First-principles data

BaGd2MnO5 [No. 127] | PBE+U | highest spin moment of any atom 6.850 Bohr magnetons
wurtzite Si0.5Ge0.5 [No. 186], uniaxial [1-100] strain of +1% | DFT-LDA | lowest q = 0 optical phonon frequency ν_opt (minus sign if imaginary) 70.85 cm^-1
MgGeO3 [No. 8] | DFT (PBE) | lowest q = 0 optical phonon frequency ν_opt (minus sign if imaginary) 99.03 cm^-1
TaReMoP3 [Amm2] | PET-OMat-S (machine-learned potential) | lowest q = 0 optical phonon frequency ν_opt (minus sign if imaginary) 73.99 cm^-1
NaLiTaNbO6 [No. 146] | MACE-MPA-0 (machine-learned potential) | Hill-averaged shear modulus GH 56.49 GPa | E_Hill 142.2 GPa | second-order elastic constant C11 182.2 GPa | second-order elastic constant C12 49.22 GPa | second-order elastic constant C13 56.72 GPa | second-order elastic constant C33 195.1 GPa
ordered Mg0.5Zn0.5O [No. 156], 16 GPa | DFT (PBEsol) | εs 8.5
HfPdAl [F-43m], on the lattice of HfAuAl | PET-OMat-S (machine-learned potential) | lowest q = 0 optical phonon frequency ν_opt (minus sign if imaginary) 141.9 cm^-1
Pb2BiTaO6 [No. 25] | rVV10 | mh* (harmonic average over directions) 1.407 m₀
ordered Al0.75In0.25P [No. 215], uniaxial [001] strain of -0.5% | PET-OMAD-S (machine-learned potential) (remark: without LO-TO splitting) | maximum zone-center phonon frequency (no LO-TO splitting) 421 cm^-1
TiTaNb4N6 [No. 156] | DFT (PBE) | ΔEf -1.10 eV atom⁻¹
wurtzite CdS | PBE+D3 (remark: without LO-TO splitting) | maximum zone-center phonon frequency (no LO-TO splitting) 306 cm^-1; vs experimental value: CdS (F-43m): highest zone-centre phonon = 246 cm⁻¹ (film, 4.1 nm, 100 K, in situ resonant Raman)
BaPbZr2O6 [P4/mmm], +1% biaxial strain in the (001) plane | DFT (PBE) | lattice parameter a 4.252 angstrom | lattice parameter c 8.367 angstrom | ρ 6.839 g/cc | mean nearest-neighbour (NN) spacing 2.279 angstrom | smallest first-neighbour distance of lead 2.974 angstrom | longest Pb bond length in the first coordination shell 3.007 angstrom
B6N5P [No. 8], (010) plane strained biaxially by -2% | DFT (PBEsol) | theoretical Eg^dir 2.075 eV
Co3Ni3Cd2N2 [No. 47] | DFT (PBEsol) | mean density of states in a window of roughly ±0.2 eV centred on EF 0.839 states/eV per atom | spin polarisation in the vicinity of the Fermi level -35.26 % | highest spin moment of any atom 0.902 Bohr magnetons
PbAl2TiO6 [No. 164], at the lattice parameters of PbAl2SiO6 | PBE+D3(BJ) | mean nearest-neighbour (NN) spacing 1.891 angstrom | mean distance d_avg of the 6 nearest atoms from the Ti site 1.985 angstrom
In4GaAlAs6 [No. 156] | PET-OMAD-S (machine-learned potential) | Hill-averaged shear modulus GH 27.43 GPa | E_Hill 70.70 GPa | second-order elastic constant C11 93.76 GPa | second-order elastic constant C12 41.39 GPa | second-order elastic constant C13 29.03 GPa | second-order elastic constant C33 115.9 GPa
MgGe2ZnO4 [No. 156] | DFT (PBEsol) | electron band mass 0.96 m₀
GeSi5 [No. 119], 1 GPa | DFT (PBEsol) (remark: without LO-TO splitting) | maximum zone-center phonon frequency (no LO-TO splitting) 501 cm^-1
GdCuSb2 [P4/nmm], -1.5% biaxial strain in the (100) plane | DFT (PBE) | lattice parameter c 9.799 angstrom | ρ 8.395 g/cc | mean nearest-neighbour (NN) spacing 2.889 angstrom | smallest first-neighbour distance of gadolinium 3.182 angstrom | longest Gd bond length in the first coordination shell 3.296 angstrom | (100) out-of-plane strain 1.335 %
TaNbV2O10 [No. 6], under +2.25% shear between [010] and [100] | PW91 | mh* (harmonic average over directions) 2.546 m₀ | strain energy 0.816 meV/atom | shear stress component 0.881 GPa
AgCuCoSn [F-43m] | DFT (PBE) | ρ 9.349 g/cc | mean nearest-neighbour (NN) spacing 2.721 angstrom | lattice parameter a 6.283 angstrom | mean distance d_avg of the 8 nearest atoms from the Co site 2.721 angstrom
ordered W0.5Mo0.5O3 [No. 225], (001) plane strained biaxially by +1.2% | HSE06@PBE (remark: doubtful: the smearing may have much effect on the result) | theoretical Eg^dir 1.532 eV
Ru2Ge [No. 194], 4.5 GPa | SCAN | net magnetization 0.43 μB per atom
VPO5 [No. 15] | r2SCAN meta-GGA | cell volume per atom 11.2 Å3/atom; vs experimental value: VPO5 (Pnma): volume = 11.87 Å³/atom (diffraction)
Pb2SSe, sheet, +2% uniaxial strain along a shortest lattice vector | DFT-LDA (remark: doubtful) | electron affinity (EA) 3.60 eV
Ti2IrPtSi4 [No. 6], (100) plane strained biaxially by -3% | DFT (PBE) | mean density of states in a window of roughly ±0.2 eV centred on EF 0.372 states/eV per atom
ordered Zr0.5Ti0.5O2 [No. 31], (010) plane strained biaxially by +0.8% | PET-OMat-S+D3(BJ) (machine-learned potential) | cell volume per atom 19.2 Å3/atom
ordered W0.5Mo0.5Te2 [No. 6], (001) plane strained biaxially by -2% | PBE+D3(BJ) | longest Mo bond length in the first coordination shell 2.818 angstrom
CaCu5 [No. 191], (11-20) biaxial strain, ε∥ = +1%, ε⊥ = 0 | DFT (PBEsol) | mean density of states in a window of roughly ±0.2 eV centred on EF 0.431 states/eV per atom | strain energy 0.980 meV/atom
Sr2RuNbO6 [I4/m], +0.75% biaxial strain in the (001) plane | MACE-MPA-0 (machine-learned potential) | cell volume per atom 13.2 Å3/atom
PbBi2TiO6 [No. 146], (0001) plane strained biaxially by -1% | PBE0 (remark: doubtful: the k-points may have missed a band edge, or a crossing of bands) | theoretical Eg^dir 4.138 eV
ZrMoRu2N2 [No. 99] | SCAN | mean density of states in a window of roughly ±0.2 eV centred on EF 0.760 states/eV per atom